[SevenNet-l3i5 (machine-learned potential)] BaFCl [P4/nmm, #129]: single-crystal elastic constant C44 = 15.03 GPa, Poisson's ratio from the Hill-averaged bulk and shear moduli = 0.318, longitudinal acoustic velocity (polycrystalline average) = 3.667 km/s, isotropic aggregate VS = 1.896 km/s, θD from elastic constants = 218.1 K; vs lab value: C44 = 20.4 GPa (sound velocities)
[EAM (force field)] Co5Ag2Cu [P3m1, #156]: single-crystal elastic constant C44 = 37.41 GPa, Poisson's ratio from the Hill-averaged bulk and shear moduli = 0.361, longitudinal acoustic velocity (polycrystalline average) = 4.703 km/s, isotropic aggregate VS = 2.192 km/s, θD from elastic constants = 313.2 K
[PET-OMat-S (machine-learned potential)] FeCoNi [P3m1, #156]: single-crystal elastic constant C44 = 41.27 GPa, Poisson's ratio from the Hill-averaged bulk and shear moduli = 0.349, longitudinal acoustic velocity (polycrystalline average) = 5.296 km/s, isotropic aggregate VS = 2.552 km/s, θD from elastic constants = 382.9 K; vs lab value: FeCoNi (Fm-3m): Poisson's ratio = 0.35 (polycrystal)
[SevenNet-0 (machine-learned potential)] CaPbHf2O6 [P4/mmm, #123]: single-crystal elastic constant C44 = 61.11 GPa, Poisson's ratio from the Hill-averaged bulk and shear moduli = 0.288, longitudinal acoustic velocity (polycrystalline average) = 5.784 km/s, isotropic aggregate VS = 3.157 km/s, θD from elastic constants = 434.3 K